{"compound": "κ-aluminum fluoride", "method": "DFT-r2SCAN", "mean atomic volume [Å³ per atom]": 12, "experiment": "AlF3 (R-3c): volume = 10.92 Å³/atom (diffraction)"}
{"compound": "Mg2ZnN2", "space_group": "C2/m", "method": "DFT-r2SCAN", "mean atomic volume [Å³ per atom]": 13}